HSE12s gives ScGa₃C₃ (P6₃/mmc) an electron band mass of 0.45 m_e.
r²SCAN gives Mn₂Co₄AlSn (R-3m) a compression modulus of 178 GPa.
PBEsol+DMFT gives MoRe₂B₄ (Immm) a maximum dynamically screened moment of a d shell in the paramagnetic state of 0.106 Bohr magnetons, a largest unscreened (instantaneous) d-shell local moment of 1.738 Bohr magnetons and a quasiparticle mass enhancement of 1.035.
PET-OMat-S (machine-learned potential) predicts that LuZrSi₂ (Amm2) (remark: without LO-TO splitting) has a highest optical phonon frequency at Γ of 358 1/cm.
GGA-PBEsol predicts that Fe3Au8 (C2/m) (no spin) has an energy relative to the ferromagnetically initialized state of 990.5 meV per Fe atom.
HSE gives Li2MgSiS4 (I-4) (-2% biaxial strain in the (001) plane) a (001) out-of-plane strain of 2.470 %.
rVV10 predicts that C9H11ClN2O (P-1) (at 0.5 GPa) has a mean atomic volume of 9 A^3/atom. As measured, C9H11ClN2O (P-1) at ambient pressure has a volume of 10.41 Å³/atom (293 K, diffraction).
GGA-PBEsol gives Sc₂Cu₂Al₂InSn (Cmmm) (+2.25% biaxial strain parallel to (100)) a mean atomic volume of 18 A^3/atom.
HSE gives USn₂ (Cmmm) a density of states within about 0.2 eV of the Fermi energy of 0.425 states/eV per atom, a degree of spin polarisation around EF of 2.40 % and a max. atomic spin moment ms of 2.563 Bohr magnetons. As measured, it has an ordered moment of 1.56 μB (for U, 1.5 K, neutron powder diffraction).
r²SCAN gives TiMn₂Pt (P4/mmm) (↑↓↑↓ spin order) a theoretical VBM–CBM gap of 0.0 eV.
DFT-LDA predicts that Ag₇Cu (R-3m) (-3% biaxial strain parallel to (0001)) has a density of states within about 0.2 eV of the Fermi energy of 0.259 states/eV per atom.
PET-MAD-S 1.6 (machine-learned potential) gives Sc2AlSe (R3m) a compression modulus of 74 GPa.
r2SCAN-L predicts that SnTe₃ (P4/nmm) has a density of states within about 0.2 eV of the Fermi energy of 0.469 states/eV per atom.
r²SCAN predicts that tetragonal InTe (under biaxial strain of -2.4% in the (100) plane, other dimensions fixed) has a total energy per atom referenced to zero strain of 7.759 meV atom⁻¹ and an average in-plane stress (tensile positive) of -1.676 GPa.
v2-sregTM gives Mg₂ScAl (I4/mmm) (lattice fixed to that of Mg₂ScZn) a density of states within about 0.2 eV of the Fermi energy of 0.555 states/eV per atom.
MGGAC gives Sr₂OTe (P4/nmm) (at p = 8 GPa) an electron band mass of 0.34 m_e.